Calculated properties

crystal	symmetry	case	functional	remark	calculated bandgap [eV]	observed
CrPt$_{5}$P	P4/mmm, tetragonal	parallel (FM) spin order	v2-sregTM	-	0.0	-
C$_{10}$H$_{6}$Br$_{2}$AgI$_{4}$N$_{2}$	P-1, triclinic	external pressure of 1 GPa	r2SCAN+D3(BJ)-ATM	-	0.0	-
Sc$_{3}$In$_{2}$Ga$_{2}$N$_{7}$	R3m, rhombohedral	-	GW (G₀W₀@r2SCAN)	-	2.7	-
URuGa$_{5}$	P4/mmm, tetragonal	+3.6% shear, axes [110] and [001]	GGA-PBEsol	not the ground state	0.0	-
LiYBr$_{4}$	P2/m, monoclinic	-	HSEsol	-	4.2	-
Ag$_{4}$Au$_{5}$Mn	P2/m, monoclinic	-	HSEsol	not the ground state	0.0	-
BI$_{3}$	P6$_{3}$/m, hexagonal	external pressure of 4 GPa	HSE06+D3	-	3.1	-
W$_{6}$InSn	Pm-3, cubic	-	GGA-PBEsol	-	0.0	-
Cs$_{2}$RbKCd$_{4}$P$_{4}$	C2/m, monoclinic	biaxially strained by +2% in the (010) plane, cell otherwise fixed	r²SCAN	-	0.5	-
Pt4Se	P-421c	-	r²SCAN	-	0.0	-
ZrTiO4	R-3m	-	GGA-PBEsol	-	1.5	ZrTiO4 (alloy, Pbcn): band gap = 3.65 eV (diffuse reflectance at room temperature)
Ba$_{3}$Sr$_{3}$Zn$_{2}$CdGe$_{3}$	Imm2, orthorhombic	-	HLE16	-	0.0	-
InSnS$_{3}$	C2/m, monoclinic	in the unit cell of InGeS$_{3}$	HSE06+D3(BJ)	-	1.6	-
Ir$_{2}$AuCu$_{21}$	P2/m, monoclinic	-	HSE06	-	0.0	-
Ta$_{5}$Mo	Cmmm, orthorhombic	external pressure of 8 GPa	GGA-PBEsol	-	0.0	-
V$_{3}$NiCo$_{4}$Si$_{4}$	Pm, monoclinic	-	GGA-PBEsol	-	0.0	-
C4H5IN2O	P-1	-3% biaxial strain in the (010) plane	HISS+SOC	-	5.2	-
NaBaCdBi	P4/nmm, tetragonal	-	HSE06	-	0.0	-
Li$_{3}$Hg$_{2}$In$_{3}$Se$_{8}$	P-4, tetragonal	-	TASK	-	2.1	-
Fe$_{6}$CAs$_{2}$	P-31m, trigonal	external pressure of 10 GPa	HSE06	doubtful: it relaxed to a cell whose proportions differ from the given one's by over 8%	0.0	-
HfSnS$_{4}$	C2/m, monoclinic	-	sX-LDA	-	0.6	-
C$_{2}$N$_{2}$Se$_{4}$	P2$_{1}$/c, monoclinic	-	rVV10	-	1.7	-
InAl5As3P3	P3m1	at 1.5 GPa	HSE06	-	1.2	-
Os2Sb2TeS	P-1	-1.2% uniaxial strain along [010]	HSEsol	-	1.3	-